Computed values

compound & system & method & remark & result & experiment \\
\hline
fcc elemental silver & ε$_{biax}$ = +1.5% in the (001) plane, all other strains zero & DFT-PBEsol & doubtful & density of states within about 0.2 eV of the Fermi level 0.270 states/eV per atom & - \\
rock salt potassium hydride & - & DFT (LDA) & - & volume 20 Å³ per atom & volume 23.15 Å³/atom (diffraction) \\